Computed values

Calculations on BaLaCuS3 in #62 with r2SCAN yield a lattice constant a of 11.37 Å, a lattice constant b of 4.243 Å and a lattice constant c of 11.83 Å.

Calculations on a zirconium dopant on a niobium site (Zr_Nb) in NbGaF6 in #148 (1 in 4) with PBEsol yield a lattice constant a of 5.953 Å, a lattice constant c of 15.11 Å, a mean distance from the doped site to its 6 nearest neighbours of 2.016 Å and a change in volume per atom of -13.21 %.

Calculations on karrooite (magnesium dititanate) in #63 with PBEsol yield a lattice constant a of 3.724 Å, a lattice constant b of 9.712 Å and a lattice constant c of 9.994 Å. Experimentally, it has a = 3.745, b = 9.749, c = 9.991 Å (powder XRD, on the paper's own axes).

Calculations on a manganese dopant on a nickel site (Mn_Ni) (site 4 of 5) in Co2Pd7Ni5 in #156 (20% Mn) with r2SCAN yield a lattice constant a of 2.696 Å, a lattice constant c of 29.64 Å, a mean distance from the doped site to its 12 nearest neighbours of 2.643 Å and a change in volume per atom of 1.806 %.

With r2SCAN, we obtain for Cs2TaClBr5 in #107 a lattice constant a of 7.649 Å and a lattice constant c of 10.74 Å.

With r2SCAN, we obtain for Mg6ZnAl in #187 a lattice constant a of 6.147 Å and a lattice constant c of 4.921 Å.

With r2SCAN, we obtain for In5GaP5As in #156 a lattice constant a of 4.148 Å and a lattice constant c of 20.36 Å.

With r2SCAN, we obtain for Mg3PtGa3Ge2 in #189 a lattice constant a of 6.753 Å, a lattice constant c of 4.011 Å, a density of 6.524 g/cm³, a mean distance to the nearest neighbour of 2.631 Å and a shortest distance between two atoms of 2.594 Å.

Calculations on Mn substituting for Ti in TiV2N in P4/nmm (1 in 8) with r2SCAN (remark: doubtful) yield a lattice constant a of 3.024 Å, a lattice constant c of 10.25 Å, a mean distance from the doped site to its 5 nearest neighbours of 2.165 Å and a change in volume per atom of 0.795 %.

Calculations on a sheet of Sn3S2Se4 with PBEsol yield a lattice constant a of 3.750 Å, a lattice constant b of 9.898 Å, a mean distance to the nearest neighbour of 2.627 Å, a height between the outermost atoms of 3.265 Å and a mean distance from Sn to its 6 nearest neighbours of 2.661 Å.

Calculations on a sodium dopant on a gold site (Na_Au) in A15 V3Au (1 in 8) with r2SCAN yield a lattice constant a of 4.849 Å, a mean distance from the doped site to its 12 nearest neighbours of 2.745 Å and a change in volume per atom of 0.522 %.

Calculations on Pb substituting for Ag in La3Ag2Al7 in R-3m (1 in 8) with r2SCAN yield a lattice constant a of 5.727 Å, a lattice constant c of 27.15 Å, a mean distance from the doped site to its 6 nearest neighbours of 2.891 Å and a change in volume per atom of 1.298 %.